Computed values

Calculations on Cs4BiSbCl12 (space group P-3m1) with hybrid DFT (HSE06) yield a theoretical band gap E_g of 1.20 eV.

With DFT (PBEsol), we obtain for ordered Ge0.75Si0.25 (space group P-4m2) (-3% biaxial strain in the (100) plane, other dimensions held) a lowest zone-center optical phonon frequency (negative if imaginary) of 65.03 cm^-1.

Calculations on TiCa2SiO6 (space group P4/mmm) with rigid-ion Morse (force field) yield an isotropic shear modulus μ (Hill approximation) of 108.0 GPa, an aggregate Young's modulus Y (VRH) of 275.2 GPa, a second-order elastic constant C11 of 387.8 GPa, a second-order elastic constant C12 of 74.32 GPa, a second-order elastic constant C13 of 154.0 GPa and a second-order elastic constant C33 of 291.0 GPa. In the lab, TiCa2SiO6 (Fm-3m) shows a shear modulus of 109 GPa (ultrasonic interferometry).

With PET-OMat-S (machine-learned potential), we obtain for ZrTa2N3 (space group P-6m2) a second-order elastic constant C44 of 145.5 GPa, a Poisson's ratio (Voigt–Reuss–Hill average) of 0.299, a polycrystalline P-wave velocity of 6.104 km/s, a speed of sound (shear waves, polycrystal) of 3.269 km/s and a Debye temperature from elastic wave velocities of 482.1 K.

With DFT (PBEsol), we obtain for NbHfC2 (space group P4/mmm) a mean atomic volume of 11.6 Å³ per atom.

Calculations on cubic barium fluoride (+0.8% uniaxial strain along [111]) with PBE+D3 yield a strain-induced change in total energy of 0.223 meV per atom and a uniaxial normal stress (compression negative) of 0.515 GPa.

With DFT (PBE), we obtain for Sr2ZrRuO6 (space group P4/mmm) (remark: doubtful) an electronic density of states near the Fermi level (within about 0.2 eV) of 0.269 states/eV per atom and a max. atomic spin moment m_s of 1.437 μB.

With MACE-MPA-0 (machine-learned potential), we obtain for Ga3Te4 (space group Fd-3m) a formation enthalpy of -0.23 eV per atom.

Calculations on KAlHf2O6 (space group Fm-3m) with DFT (PBE) yield a ρ of 6.135 g cm⁻³, a mean NN distance of 2.234 angstrom, a cell parameter a of 8.252 angstrom and an average nearest-neighbor distance at the 12-coordinate Al site of 2.918 angstrom.

Calculations on bismuth telluride iodide (space group P63mc) with HSEsol yield a theoretical direct band gap of 1.698 eV. As measured, BiTeI (P-3m1) has a band gap of 0.38 eV.

With PET-OMAD-S (machine-learned potential), we obtain for Sn4Ni3Co3TeS3 (space group Cm) (-2.4% uniaxial strain along [010], other dimensions held) a strain-induced change in total energy of 4.458 meV per atom and a uniaxial normal stress (compression negative) of -3.898 GPa.

With DFT (PBE), we obtain for Ni3CoHf2Si4 (space group C222) (-1.5% biaxial strain in the (001) plane) a cell parameter a of 5.214 angstrom, a b lattice parameter of 9.550 angstrom, a lattice parameter c of 5.369 angstrom, a ρ of 8.750 g cm⁻³, a mean NN distance of 2.363 angstrom and a minimum distance from Ni to its nearest neighbors of 2.246 angstrom.